Calculations on 2H-MoSe2 with r²SCAN0 yield a computed VBM–CBM gap of 2.43 eV. In the lab, it shows a band gap of 1.1 eV (2H, bulk, indirect).
With B3LYP, we obtain for karrooite (MgTi2O5) (Cmcm) a computed VBM–CBM gap of 4.75 eV. In the lab, it shows a band gap of 3.4 eV (pseudobrookite).
With HSE06, corrected for spin-orbit coupling, we obtain for In4Te3 (Pnnm) a computed VBM–CBM gap of 0.57 eV. Experiment gives it a band gap of 0.48 eV (In4Se3 type, orthorhombic, direct).
Calculations on SmK3As2S8 (C2/c) (structure relaxed with r2SCAN+rVV10) with an optimally tuned hybrid (remark: 4f levels left out) yield a computed VBM–CBM gap of 3.78 eV. Experiment gives it a band gap of 2.2 eV (UV/vis/NIR spectroscopy).
With HLE17, we obtain for trigonal SrGe2 (r2SCAN-optimized structure) a computed VBM–CBM gap of 0.00 eV.
With vdW-DF-cx, we obtain for dolomite CaMg(CO3)2 (R-3) a computed VBM–CBM gap of 5.13 eV.
With B3LYP, we obtain for Ti3O5(OH)2 (C2/m) a computed VBM–CBM gap of 5.07 eV. As measured, Ti3O5(OH)2 (layered trititanate, C2/m) has a band gap of 3.65 eV (nanostructure, UV-vis diffuse reflectance).
With HSEsol, we obtain for AlBr3 (P21/c) (remark: it relaxed far from the starting structure) a computed VBM–CBM gap of 5.46 eV.
Calculations on ZnMn2As2 (P-3m1) (r2SCAN-optimized structure) with GLLB-SC yield a computed VBM–CBM gap of 0.94 eV.
With r²SCAN0, we obtain for BiTeCl (P63mc) (structure relaxed with r2SCAN+rVV10) a computed VBM–CBM gap of 2.60 eV. As measured, it has a band gap of 0.7 eV (polar hexagonal layered, optical spectroscopy).
Calculations on Tl4CdI6 (P4/mnc) with r²SCAN yield a computed VBM–CBM gap of 2.51 eV. When Tl4CdI6 (P4/mnc) is measured, the band gap is 2.8 eV.
With r²SCAN+D3, we obtain for Gd2O3 (Ia-3) a computed VBM–CBM gap of 3.92 eV. In the lab, it shows a band gap of 5.5 eV.
Calculations on double perovskite BiNaCs2Cl6 (structure relaxed with r2SCAN+rVV10) with HSE yield a computed VBM–CBM gap of 4.69 eV. Measurements on BiNaCs2Cl6 (Fm-3m) find an optical gap of 3.1 eV (powder, diffuse reflectance).
With G0W0 from HSE06, we obtain for Ag2CrO4 (Pnma) (on the r2SCAN structure) a computed VBM–CBM gap of 2.65 eV. Experimentally, it has a band gap of 1.75 eV.
With HSE, we obtain for EuKGeS4 (P21) (structure relaxed with r2SCAN+rVV10) a computed VBM–CBM gap of 0.77 eV. When EuKGeS4 (P21) is measured, the band gap is 1.71 eV (monoclinic).
With r²SCAN0, we obtain for double perovskite WCaSr2O6 (P21/c) (r2SCAN-optimized structure) a computed VBM–CBM gap of 5.68 eV. In the lab, WCaSr2O6 (P21/c) shows a band gap of 3.6 eV (powder, diffuse reflectance).